Compound  Space group  Case  Functional  Remark  Result  experimental value
Co4SiGe3  R3  Fe substituting for Co (next to 6 Co, 6 Ge and 1 Si), under -1% of biaxial strain in the (0001) plane ({111} on the underlying cubic axes), 25% Fe  GGA-PBEsol  -  total spin moment ms of the cell 1.075 μ_B; maximum local spin moment 0.546 μ_B  -
beta-PtI2  P21/c  -  PET-OMat-S (machine-learned potential)  -  volume per atom 39.7 A^3/atom  -
In5PAs4  Cm  -  HSE  -  computed largest gap near EF 0.547 eV; computed E_LUMO − E_HOMO 0.547 eV  -
scheelite-type CaF₄Zn(0 0 1) surface  -  slab thickness = 8.2 Å  LDA  -  computed Eg^dir 5.368 eV  -
CsKS(1 1 0) surface  #216  slab thickness = 5.5 Å  PBE+D3(BJ)  -  VBM depth below vacuum 3.04 eV  -
Ag₂F₅Li₂Na  #44  -  vdW-DF  -  volume per atom 13.6 A^3/atom  -
MgZnSi2O6  R3  -  MACE-MPA-0 (machine-learned potential)  -  GH 89.51 GPa; Young's modulus (Voigt–Reuss–Hill average) 230.1 GPa; single-crystal elastic constant C11 392.2 GPa; single-crystal elastic constant C12 142.0 GPa; single-crystal elastic constant C13 71.86 GPa; single-crystal elastic constant C33 288.1 GPa  -
ordered Si₁.₅Ge₁.₅N₄  #6  -  GGA-PBEsol  -  cell parameter a 7.815 Å; unit-cell edge length b 2.995 Å; c-axis length 7.845 Å  -
Rb2OsBr6  Fm-3m  (111) surface, 6.0 Å film  r²SCAN  -  workfunction 5.11 eV  -
ordered Sc₀.₅In₀.₅N(0 1 0) surface  #12  slab thickness = 6.5 Å  vdW-DF2  -  computed Eg 0.36 eV  -
NiPtSi₂  #26  -  GGA-PBEsol  doubtful: it includes the strain energy of another functional's geometry  enthalpy of formation -0.64 eV atom⁻¹  -
ordered Mg₀.₅Zn₀.₅O  -  (110) film, t_film ≈ 8 Å, surface ∥ parent {100}_cubic, outermost Zn → Sn  HSE06@PBE  -  computed Eg 3.26 eV  -
NaO₂Sc  #166  Cd atom occupying a Na lattice site (Cd(Na)), doped at 1 in 7, biaxially strained by +4.5% in the (0001) plane  GGA-PBEsol  doubtful  total spin moment ms of the cell 0.484 μ_B; maximum local spin moment 0.129 μ_B  -
MoGeSi  Fdd2  (010) surface, 6.6 Å film  LDA  -  computed Eg 0.00 eV  -
Hg2SSe  P3m1  -  Stillinger-Weber (force field)  -  GH 21.30 GPa; Young's modulus (Voigt–Reuss–Hill average) 57.09 GPa; single-crystal elastic constant C11 89.76 GPa; single-crystal elastic constant C12 46.86 GPa; single-crystal elastic constant C13 42.13 GPa; single-crystal elastic constant C33 93.58 GPa  -
Sb₂Se₂Te  #166  neutral interstitial Sb (Sbᵢ), 35-atom supercell, referenced to the pure elements  PBE+D3(BJ)  -  defect formation energy 2.44 eV  -
CGeSi₂(112̄0) surface  #160  slab thickness = 3.4 Å  GGA-PBEsol  -  VBM depth below vacuum 4.85 eV  -
BP  -  (10-10) film, about 8 Å thick, with In for the outermost B  RPBE  -  workfunction 4.09 eV  -
alpha-Ti  #194  -  r²SCAN  -  cell parameter a 2.939 Å; c-axis length 4.640 Å  a = 2.95, c = 4.684 Å (hcp, 298 K, average of several determinations)
Cl₃CsNi(112̄0) surface  #194  slab thickness = 10.6 Å  vdW-DF2  -  maximum local spin moment 1.429 μ_B  -
C₂NbTi(101̄0) surface  #166  slab thickness = 4.5 Å  r2SCAN+rVV10  -  workfunction 4.27 eV  -
Ge₂PtTi(1 0 0) surface  #31  slab thickness = 7.4 Å  GGA-PBEsol  -  near-Fermi-level density of states (DOS, window half-width ≈ 0.2 eV) 0.703 states/eV per atom  -
orthorhombic ClNaO₄(0 0 1) surface  -  slab thickness = 14.2 Å  GGA-PBEsol  -  electron affinity χ 2.13 eV  -
C₄Hf₂NbTa  #12  -  GGA-PBE  -  computed Eg 0.00 eV  -
ordered LaMg₀.₂₅Zn₀.₇₅  #229  -  GGA-PBE  -  computed Eg 0.00 eV  -
ordered Cd₀.₅Hg₀.₅S(112̄0) surface  #156  slab thickness = 4.2 Å  HSE06@PBE  -  computed Eg^dir 2.781 eV  -
ordered RuCl₁.₅Br₁.₅  #38  Pt atom occupying a Ru lattice site (Pt(Ru)), site fraction 1/8  rVV10  -  cell parameter a 5.882 Å; unit-cell edge length b 10.84 Å; c-axis length 6.255 Å; mean dopant–neighbour distance over the 6 closest atoms 2.490 Å; volume change per atom 1.264 %  -
NaBi  -  (110) film, about 12 Å thick ({100} on the underlying cubic axes), with Cd for the outermost Na  PW91  doubtful  near-Fermi-level density of states (DOS, window half-width ≈ 0.2 eV) 0.362 states/eV per atom  -
GaS  -  Br atom occupying a S lattice site (Br(S)) in a sheet, site fraction 1/18  GGA-PBEsol  doubtful  workfunction 4.09 eV  -
AlAsGaN  #25  -  revPBE+D3(BJ)  -  enthalpy of mixing ΔH_mix from the P4̄m2 end members Ga₂NAs and Al₂NAs -2.710 meV/atom  -
beta-NNbO  -  -  PBE0@PBE  -  computed Eg 3.72 eV  NNbO (P21/c): band gap = 2.1 eV (film)
AuSe(0 1 0) surface  #12  slab thickness = 5.6 Å  r²SCAN  -  near-Fermi-level density of states (DOS, window half-width ≈ 0.2 eV) 0.471 states/eV per atom  -